Simulation summary

Compound  Symmetry  System  Method  Remark  Result  measured
Na2InGaH4  Amm2  +1.6% uniaxial strain along [001]  PBEsol  -  E$_{strained}$ − E$_{unstrained}$ 0.453 meV atom⁻¹; longitudinal stress in uniaxial tension (+) or compression (−) 0.572 GPa  -
yttrium scandium silicide (YScSi)  P4/nmm  -  HSE06  -  elastic stiffness c33 193.8 GPa; elastic stiffness c44 58.85 GPa; isotropic Poisson ratio (VRH) 0.200; longitudinal wave velocity of the polycrystalline aggregate 6.443 km/s; polycrystalline shear wave velocity 3.947 km/s; Θ$_D$ (elastic) 457.6 K  -
ordered CdS$_{0.2}$Se$_{0.8}$  R3m  -  Stillinger-Weber (force field)  -  mean atomic volume 27.1 Å3/atom  -
SrMg$_2$InSn intermetallic  I4mm  -  optB88-vdW  -  average DOS within approximately ±0.2 eV of the Fermi level 0.243 states/eV per atom  -
tellurium trioxide (TeO$_3$)  R$\bar{3}$c  ε_[0001] = +3%, uniaxial  LDA  -  theoretical band gap E$_g$ 0.99 eV  unstrained TeO3 (R-3c): optical gap = 3.1 eV (at an unstated temperature, by diffuse reflectance)
wurtzite CdS  P63mc  +2% uniaxial strain along [0001], other dimensions held  AM05  without LO-TO splitting  highest-frequency Γ mode without LO–TO splitting 282 cm^-1  CdS (F-43m): highest zone-centre phonon = 246 cm⁻¹ (film, 4.1 nm, 100 K, in situ resonant Raman)
YBi$_3$O$_4$Se$_2$  Amm2  -  MACE-MPA-0 (machine-learned potential)  -  ΔH$_f$ -1.60 eV atom⁻¹  -
barium hafnium arsenide (BaHfAs$_2$)  R$\bar{3}$m  -  rev-vdW-DF2  -  ΔH$_f$ -1.11 eV atom⁻¹  -
BeCd$_3$Se$_2$Te$_2$  Fmm2  -  MACE-MPA-0 (machine-learned potential)  -  B$_0$ 43 GPa  -
tetragonal zircon BiVO4  I41/amd  -  r²SCAN  -  B$_0$ 125 GPa  BiVO4 (C2/c): bulk modulus = 150 GPa
calcium zinc telluride (Ca$_2$ZnTe$_3$)  P$\bar{3}$m1  -  r²SCAN  without LO-TO splitting  highest-frequency Γ mode without LO–TO splitting 229 cm^-1  -
gallium cobalt fluoride (GaCoF$_6$)  R$\bar{3}$  -  PBEsol  -  ΔH$_f$ -2.14 eV atom⁻¹  -
ZrTi$_2$Ru$_3$ intermetallic  P4/mmm  -  PBEsol  -  lowest Γ-point phonon frequency excluding acoustic modes (imaginary reported as negative) 99.71 cm^-1  -
β-tungsten  -  (001) in-plane biaxial strain of +1.5%  HSE06  -  theoretical band gap E$_g$ 0.00 eV  unstrained W (β, Pm-3n): band gap = 0 eV (a metal, no gap)
Nb$_2$Ru intermetallic  P$\bar{3}$m1  under 8 GPa pressure  r²SCAN  -  lattice parameter a 4.478 Å; c lattice constant 5.469 Å; ρ 10.03 g/cc; average nearest-neighbor distance ⟨d$_{NN}$⟩ 2.719 Å; shortest Nb nearest-neighbour distance 2.712 Å; distance from niobium to the furthest atom in its first coordination sphere 2.757 Å  -
MgCu$_2$SnTe$_3$Se  Cm  -  PET-OMat-S (machine-learned potential)  -  mean atomic volume 29.1 Å3/atom  -
Ba$_2$Ta$_2$Se$_2$OF$_2$  I4/mmm  -  MACE-MPA-0 (machine-learned potential)  -  B$_0$ 84 GPa  -
magnesium mercury telluride (Mg$_2$Hg$_5$Te$_7$)  R3m  -  PBEsol  -  mean atomic volume 34.2 Å3/atom  -
hexagonal close-packed lutetium  -  (11$\bar{2}$0) in-plane biaxial strain of +3%  PBEsol  -  average DOS within approximately ±0.2 eV of the Fermi level 1.768 states/eV per atom; mean Fermi speed 2.807 10⁵ m/s; direction-averaged Drude plasma frequency 4.131 eV; bulk resistivity × MFP, directional mean 9.720 10⁻¹⁶ Ω m²; E$_{strained}$ − E$_{unstrained}$ 16.47 meV atom⁻¹; mean in-plane stress σ$_∥$ (positive = tensile) 3.021 GPa  -
CaRuO4  I41/a  -  r²SCAN  -  directionally averaged hole effective mass (harmonic mean) 4.357 mₑ; highest spin magnetic moment among all atomic sites 0.906 μ_B  -
magnesium tantalum nitride (Mg$_3$TaN$_3$)  Cmcm  (100) in-plane biaxial strain of -2%  r²SCAN  -  lattice parameter a 7.967 Å; cell parameter along the b axis 10.39 Å; c lattice constant 4.337 Å; ρ 5.476 g/cc; average nearest-neighbor distance ⟨d$_{NN}$⟩ 2.021 Å; shortest N nearest-neighbour distance 1.921 Å  -
SnSiO3  R-3  -  LDA  doubtful: it relaxed to a cell whose proportions differ from the given one's by over 8%  elastic stiffness c44 23.28 GPa; isotropic Poisson ratio (VRH) 0.196; longitudinal wave velocity of the polycrystalline aggregate 4.872 km/s; polycrystalline shear wave velocity 2.996 km/s; Θ$_D$ (elastic) 419.7 K  -
beryllium gallium aluminum selenide (BeGaAlSe$_4$)  I$\bar{4}$  (001) in-plane biaxial strain of +0.8%  r²SCAN  without LO-TO splitting  highest-frequency Γ mode without LO–TO splitting 478 cm^-1  -
ordered Mg$_{0.25}$Zn$_{0.75}$O  Cmmm  -  rigid-ion Morse (force field)  -  mean atomic volume 9.2 Å3/atom  -
ScRuRhGa intermetallic  F$\bar{4}$3m  -  HISS  -  mean atomic volume 14.6 Å3/atom  -
Ag$_2$In$_2$Zr$_2$Te$_5$Se  Pm  -  HSE12  doubtful: it includes the strain energy of another functional's geometry  E$_{mix}$ (ref. AgInZrTe$_3$ and AgInZrSe$_3$, both P21/m) 5.695 meV atom⁻¹  -
manganese lead oxide (MnPbO$_3$)  R$\bar{3}$  -  HSE06  doubtful: it relaxed to a cell whose proportions differ from the given one's by over 8%  lowest Γ-point phonon frequency excluding acoustic modes (imaginary reported as negative) 84.28 cm^-1  -
InGa$_2$B$_2$As$_5$  Imm2  -  PBEsol  -  mean atomic volume 19.4 Å3/atom  -
NaPt2S3  R-3m  on the lattice of NaPt2Se3  GW (G₀W₀@HSE06)  -  theoretical band gap E$_g$ 2.27 eV  -
zirconium gallium tin nitride (Zr$_4$GaSnN$_2$)  P$\bar{6}$m2  -  PBEsol  -  electron-phonon resistivity at 300 K 28.6 uOhm cm  -
Mg$_2$Cd$_3$SSe$_4$  Imm2  -  PET-MAD-S 1.6 (machine-learned potential)  -  Voigt–Reuss–Hill shear modulus 16.49 GPa; Young's modulus E in the Hill approximation 44.61 GPa; isotropic Poisson ratio (VRH) 0.352; longitudinal wave velocity of the polycrystalline aggregate 4.010 km/s; polycrystalline shear wave velocity 1.914 km/s; Θ$_D$ (elastic) 213.4 K  -
cubic strontium nickelate  -  -  LAK  doubtful  spin polarization near E$_F$ -28.67 %  -